Simulation summary

| Crystal | Theory | Unit cell dimension a [Å] | ρ_calc [g/cm³] | Average nearest-neighbor distance ⟨dNN⟩ [Å] | Shortest bond length from N to its first coordination sphere [Å] | Longest N bond length in the first coordination shell [Å] | experiment |
|---|---|---|---|---|---|---|---|
| rock-salt ZrN | DFT-PBEsol | 4.544 | 7.449 | 2.272 | 2.272 | 2.272 | a = 4.578 Å, density = 7.09 g/cm³ (cubic, 298 K) |